Calculations on C17H15NO4 [P1] with HSE06+D3 yield a volume of 9.5 Å³/atom. In experiments on it, the volume is 10.02 Å³/atom (293 K, diffraction).

Calculations on NiVAs [Pnma, #62] with SevenNet-0 (machine-learned potential) yield a volume of 13.1 Å³/atom.

With SG4, we obtain for Y2SnGeO7 [Cm] a volume of 14.8 Å³/atom.

With PET-OMat-S (machine-learned potential), we obtain for Bi4Au3La3 [I-43d, #220] (at 1 GPa) a volume of 28.0 Å³/atom.